Simulation summary

When Tl3CuNb2Se12 (P21/c) is measured, the volume is 26.09 Å³/atom (175 K, diffraction). According to B3LYP, Tl3CuNb2Se12 (P21/c) (remark: it relaxed far from the starting structure) has a volume per atom of 33 A^3/atom.
At the r²SCAN+rVV10 level, yttrium hexaboride (Pm-3m) shows a volume per atom of 10 A^3/atom.